## tetragonal Ba3Ge2(1 0 0) surface (space group No. 96), 12.5 Å thick
DFT-PBE results
work function: 2.45 eV

## zinc-blende GaP (space group F-43m)
DFT-PBE results
lattice constant a: 5.510 Å
density: 3.998 g/cm³
mean distance to the nearest neighbour: 2.386 Å
shortest distance between two atoms: 2.386 Å
experiment: a = 5.451 Å (powder X-ray diffraction), density = 4.13 g/cm³ (theoretical density)

## tetragonal LiGe(1 1 0) surface (space group No. 88), 7.0 Å thick
DFT-PBEsol results
work function: 3.47 eV

## InAlGa2O6 (space group R3)
DFT-PBE results
elastic Debye temperature: 561.9 K

## CdS, (110) thin film, thickness ~10 Å, Se replacing the outermost S atoms
HSE06@PBE results
ionization potential: 6.27 eV

## tetragonal CuPb2TeO6 (space group No. 87), point defect N_O (1-fold site), 1/30 substitution
DFT-r2SCAN results
substitution energy: 4.70 eV

## fcc La (space group Fm-3m), (001) surface, 10.3 Å film
DFT (LDA) results
work function: 2.95 eV
experiment: La (P63/mmc): work function = 3.5 eV (photoelectric measurement)

## tetragonal Al2NiTa(1 0 0) surface (space group No. 119), 9.4 Å thick
SevenNet-l3i5 (machine-learned potential) results
surface energy: 1.84 J/m²

## alpha-quartz SiO2 (space group P3221)
MACE-MPA-0 (machine-learned potential) results
volume: 13.4 Å³ per atom
experiment: volume = 12.58 Å³/atom (diffraction)

## trigonal PtSnSe4 (space group No. 164), point defect I_Se (next to 3 Sn), 1/16 substitution
DFT (LDA) results
remark: doubtful: it includes the strain energy of another functional's geometry
substitution energy: -0.13 eV

## δ′-LiAl3 (space group Pm-3m), (111) surface, 11.6 Å film
DFT-PBEsol results
mean distance to the nearest neighbour: 2.800 Å
distance between the film's outermost nuclei: 9.627 Å
shortest distance between two atoms: 2.774 Å

## zinc-blende HgSe (space group F-43m)
SevenNet-l3i5 (machine-learned potential) results
shear modulus (Hill average): 12.52 GPa
Young's modulus (Hill average): 34.25 GPa
elastic constant C11: 52.92 GPa
elastic constant C12: 38.35 GPa
elastic constant C44: 17.99 GPa
Poisson's ratio (Hill average): 0.368
experiment: shear modulus = 14.8 GPa (isotropic average of measured elastic constants), C11 = 69 GPa (0 K, 10 MHz ultrasonic pulse-echo), C12 = 43.1 GPa (single crystal, 298 K), C44 = 22 GPa (at 300 K, by pulse-echo sound-velocity measurements), Poisson's ratio = 0.361 (isotropic average of measured elastic constants)